First-principles data

K2SeS2 [Cc, monoclinic], P_Se center, substitution level 1/6 by PBEsol => total spin magnetic moment of the cell 1 μB, largest atomic spin magnetic moment 0.190 μB
Au3In, (100) surface slab, film thickness ~7 Å by LDA => electronic density of states near the Fermi level (within about 0.2 eV) 0.386 states/eV per atom
In3NAs2 [P3m1], O substituting for N, 1 in 4 by PBEsol => substitutional energy -2.98 eV
rock-salt potassium fluoride (0 0 1), d_slab = 10.6 Å by PBE+D4 => calculated energy gap 5.33 eV [measured: bulk KF (rocksalt, Fm-3m): band gap = 10.7 eV]
GaSe (gallium selenide), atomically thin sheet, in-plane strain ε_xx = ε_yy = +2% by PW91 => IP 5.80 eV
Hf6Zr8ON13 [P-1] by optB88-vdW => electronic density of states near the Fermi level (within about 0.4 eV) 0.321 states/eV per atom
SiC [Pmm2], Ga substituting for C (next to 4 C), under +2.4% of biaxial strain in the (010) plane, 1 in 16 by TPSS => electronic density of states near the Fermi level (within about 0.4 eV) 0.100 states/eV per atom
W6Re [P-1, triclinic] by AM05 => electronic density of states near the Fermi level (within about 0.4 eV) 0.624 states/eV per atom
TiNbAl6 [C2/m, monoclinic], Zn_Al center (next to 8 Al, 1 Nb and 3 Ti), doped with 5.56% zinc by PBEsol => a 9.404 Å, lattice constant b 3.803 Å, c 7.617 Å, average distance from the dopant site to its 12 nearest neighbors 2.792 Å, ΔV_atom/V_atom -0.335 %
orthorhombic GeS [Pnma], sheet, 4 layers by LDA => calculated direct band gap 1.232 eV [measured: bulk GeS (Pnma): smallest direct gap = 1.6 eV (single crystal, room-temperature absorption)]
rhombohedral indium(III) oxide (0001), d_slab = 7.3 Å by PBEsol => γ_surf 1.14 J m⁻²
body-centered tetragonal tin [I4/mmm, tetragonal], Pb_Sn center, doped with 3.12% lead by vdW-DF-cx => electronic density of states near the Fermi level (within about 0.4 eV) 0.566 states/eV per atom
ordered CdS0.5Te0.5 (11-20) [P3m1, trigonal], d_slab = 6.5 Å by HSE06 => calculated energy gap 2.64 eV
HfGeSi4N8 [Pm, monoclinic] by PBEsol (remark: doubtful) => harmonic mean of the directional hole effective masses 3.020 m_e
ordered In0.5Ga0.5S0.25Se0.75 [P3m1, trigonal], Co_In center (next to 1 Ga and 3 Se), substitution level 1/8 by PBE => total spin magnetic moment of the cell 2 μB, largest atomic spin magnetic moment 1.866 μB
alpha-zirconium, Hf_Zr center, substitution level 1/36 by LDA => electronic density of states near the Fermi level (within about 0.4 eV) 1.083 states/eV per atom
CdSiNSb (11-20) [P3m1, trigonal], d_slab = 9.8 Å by PBE => γ_surf 0.29 J m⁻²
hexagonal InGaO3 (10-10) [P6_3/mmc, hexagonal], d_slab = 8.6 Å by HSE06@PBE => calculated energy gap 2.69 eV [measured: bulk InGaO3 (β-Ga2O3 type, C2/m): band gap = 3.3 eV (approximate)]
HfPtSi [F-43m], neutral Hf vacancy, 24-atom cell, from the pure elements by PET-OMat-S (machine-learned potential) => E_f 4.46 eV
TiSi2 (titanium disilicide) [Immm, orthorhombic], (0 1 0) surface plane, d_slab = 11.9 Å by PBE => γ_surf 1.79 J m⁻²
NbWCN (11-20) [P3m1, trigonal], d_slab = 8.7 Å by LDA => calculated energy gap 0.00 eV
ordered GeAs0.5P0.5 [Cm, monoclinic], atomically thin sheet, 1 layer thick by PBE+D3(BJ) (remark: doubtful) => E_vac − E_CBM 3.79 eV
Hf2TiN3 [C2/m, monoclinic], Cl_N center (site 2 of 2), substitution level 1/15 by PBEsol => substitutional energy 4.82 eV
half-Heusler LuNiSb (1 1 0) [F-43m, cubic], d_slab = 6.6 Å by PBEsol => γ_surf 1.53 J m⁻²